Simulation summary

ordered Mo0.5W0.5F5 in P-1, no. 2
functional: LDA
volume: 12.1 Å³/atom

MgSc2SnN4 in I-42m
functional: LDA
volume: 13.8 Å³/atom

Ba2NF in R-3m, no. 166
functional: PBEsol
volume: 22.5 Å³/atom

CuO in P4_2/mmc, no. 131, +2.4% strain applied along the [001] axis
functional: LDA
volume: 10.3 Å³/atom
measured: unstrained CuO (C2/c): volume 10.11 Å³/atom (diffraction)

stannite-type Cu2HgSnTe4, under biaxial strain of +1.5% in the (001) plane
functional: PBEsol
volume: 29.8 Å³/atom

In3P2As in Imm2, no. 44
functional: MS0
volume: 26.8 Å³/atom

Mg2AsP7 in P1
functional: r²SCAN+D3(BJ)
volume: 19.8 Å³/atom

L12 TiPt3, -2% strain applied along the [111] axis
functional: EAM (force field)
volume: 15.4 Å³/atom
measured: unstrained TiPt3 (Pm-3m): volume 14.80 Å³/atom (diffraction)

akimotoite (MgSiO3) in R-3
functional: r²SCAN+D3(BJ)
volume: 8.7 Å³/atom
measured: volume 8.75 Å³/atom (diffraction)

ordered Cd0.5Zn0.5Se0.5Te0.5 in P3m1, no. 156
functional: Stillinger-Weber (force field)
volume: 27.9 Å³/atom

HfIr2Ga in I4/mmm, -2.4% biaxial strain in the (001) plane
functional: HSE06
volume: 15.2 Å³/atom

ordered PbSe0.75S1.25 in Cm, no. 8
functional: PBEsol
volume: 26.4 Å³/atom

TaTiMo10 in P-1, no. 2
functional: r²SCAN+SOC
volume: 15.8 Å³/atom

LaZn3Al in I4mm, no. 107
functional: MACE-MPA-0 (machine-learned potential)
volume: 20.3 Å³/atom

ordered Mg0.5Cd0.5S in R3m, no. 160
functional: N12
volume: 23.3 Å³/atom

TiIrCo2 in P4/mmm, no. 123
functional: r2SCAN
volume: 12.2 Å³/atom